1. trigonal NbMo$_{3}$Mn$_{8}$ (space group P3m1): r²SCAN net spin moment 0.00 Bohr magnetons per atom
2. tetragonal MnGe$_{2}$ (space group I4/mcm): r²SCAN net spin moment 0.00 Bohr magnetons per atom
3. orthorhombic Ag(HF$_{2}$)$_{2}$ (space group Fddd): r²SCAN+rVV10 net spin moment 0.00 Bohr magnetons per atom
4. KPuF6 (space group P-31c): r²SCAN+U net spin moment 0.38 Bohr magnetons per atom
5. tetragonal Zr$_{5}$Co$_{2}$Ir (space group I4/mcm): r²SCAN net spin moment 0.00 Bohr magnetons per atom
6. Rb₂NaRuF₆ (space group Fm3̄m): r²SCAN net spin moment 0.00 Bohr magnetons per atom
7. CoPt3 (space group Cmmm): r²SCAN net spin moment 0.77 Bohr magnetons per atom [experiment: Co0.25Pt0.75 (Pm-3m): saturation moment per atom = 0.61 μB]
8. tetragonal VFe$_{3}$Ni$_{12}$ (space group P4/mmm): r²SCAN net spin moment 0.00 Bohr magnetons per atom
9. hexagonal Zr$_{6}$CoGa$_{2}$H$_{10}$ (space group P$\bar{6}$2c): r²SCAN net spin moment 0.00 Bohr magnetons per atom
10. CuRuF6 (space group P-1): r²SCAN+U net spin moment 0.38 Bohr magnetons per atom
11. orthorhombic La$_{2}$CrN$_{3}$ (space group Immm): r²SCAN net spin moment 0.00 Bohr magnetons per atom
12. tetragonal FeCrTeO$_{6}$ (space group P4$_{2}$nm): r²SCAN+U net spin moment 0.22 Bohr magnetons per atom
13. tetragonal YScZr$_{2}$Sb$_{2}$ (space group I4mm): r²SCAN net spin moment 0.11 Bohr magnetons per atom
14. monoclinic CoHC$_{5}$O$_{4}$ (space group C2/m): r²SCAN net spin moment 0.27 Bohr magnetons per atom
15. MnTaTe4 (space group C2/m): r²SCAN+rVV10 net spin moment 0.67 Bohr magnetons per atom
16. tetragonal CeEu$_{4}$S$_{5}$ (space group I4/mmm): r²SCAN net spin moment 0.12 Bohr magnetons per atom
17. CsCl-type FeRh: r²SCAN net spin moment 2.21 Bohr magnetons per atom [experiment: saturation moment per atom = 1.85 μB (CsCl-type, polycrystal, 52.0 at.% Rh; high-temperature ferromagnetic phase, extrapolated to 0 K, magnetization)]
18. YTaGe (space group P4/nmm): r²SCAN net spin moment 0.22 Bohr magnetons per atom
19. tetragonal Mn$_{3}$Pd$_{12}$Ge (space group P4/mmm): r²SCAN net spin moment 0.93 Bohr magnetons per atom
20. monoclinic NpPuO$_{6}$Br$_{2}$ (space group C2/m): r²SCAN net spin moment 0.22 Bohr magnetons per atom
21. orthorhombic Eu$_{3}$Rh$_{8}$B$_{6}$ (space group Fmmm): r²SCAN net spin moment 1.19 Bohr magnetons per atom
22. triclinic Ni$_{5}$IrZn$_{2}$ (space group P$\bar{1}$): r²SCAN net spin moment 0.37 Bohr magnetons per atom
23. cubic La$_{21}$Fe$_{8}$C$_{12}$Sb$_{7}$ (space group Fm$\bar{3}$m): r²SCAN net spin moment 0.00 Bohr magnetons per atom
24. orthorhombic LiLa$_{2}$MnSe$_{5}$ (space group Cmc2$_{1}$): r²SCAN net spin moment 0.00 Bohr magnetons per atom
25. TiV2Rh5 (space group Pbam): r²SCAN net spin moment 0.00 Bohr magnetons per atom
26. tetragonal YbTcIrSi$_{2}$ (space group I$\bar{4}$m2): r²SCAN net spin moment 0.00 Bohr magnetons per atom
27. tetragonal GdFe$_{2}$GeP (space group I4mm): r²SCAN net spin moment 0.00 Bohr magnetons per atom
28. rhombohedral NiAuS$_{2}$ (space group R$\bar{3}$m): r²SCAN net spin moment 0.00 Bohr magnetons per atom
29. monoclinic Gd$_{5}$C$_{6}$Cl$_{3}$ (space group C2/m): r²SCAN net spin moment 0.01 Bohr magnetons per atom
30. Y2Sc6O (space group I4/mmm): r²SCAN net spin moment 0.00 Bohr magnetons per atom
31. Na2CrH5 (space group Pnma): r²SCAN net spin moment 0.00 Bohr magnetons per atom
32. cubic Y$_{4}$CoAl (space group F$\bar{4}$3m): r²SCAN net spin moment 0.00 Bohr magnetons per atom